1. CdHgZnS3 [P3m1], -1.2% biaxial strain in the (0001) plane: Stillinger-Weber (force field) atomic volume 23 Å³/atom
2. Ru3Ni [P-6m2]: GGA-PBE atomic volume 13 Å³/atom
3. AlCu [Pm-3m]: EAM (force field) atomic volume 14 Å³/atom; vs experimental value: AlCu (C2/m): volume = 14.03 Å³/atom (diffraction)
4. CsHgBr3 [Pm-3m]: DFT-LDA atomic volume 33 Å³/atom; vs experimental value: volume = 38.42 Å³/atom (diffraction)
5. Hf2AuCuSi4 [P-4m2], -0.8% biaxial strain in the (110) plane: GGA-PBEsol atomic volume 15 Å³/atom
6. Zn2Cd4SeTe5 [Pmm2], +1.6% biaxial strain in the (010) plane: SevenNet-0+D3(BJ) (machine-learned potential) atomic volume 32 Å³/atom
7. MgInAlO4 [R3m], +1% uniaxial strain along [1-100]: r²SCAN atomic volume 11 Å³/atom
8. wurtzite ZnO [P63mc]: CHGNet 0.3.0 (machine-learned potential) atomic volume 12 Å³/atom; vs experimental value: volume = 11.80 Å³/atom (diffraction)
9. ordered CdS0.2Te0.8 [R3m]: PET-MAD-S 1.6 (machine-learned potential) atomic volume 33 Å³/atom
10. Na2CoFeO4 [P-3m1]: SevenNet-0 (machine-learned potential) atomic volume 11 Å³/atom
11. LaZnPO [P4/nmm], -1% biaxial strain in the (100) plane: GGA-PBE atomic volume 18 Å³/atom
12. cubic SrTiO3 [Pm-3m], at 12 GPa: PET-MAD-S 1.6 (machine-learned potential) atomic volume 11 Å³/atom; vs experimental value: SrTiO3 (Pm-3m) at ambient pressure: volume = 11.91 Å³/atom (diffraction)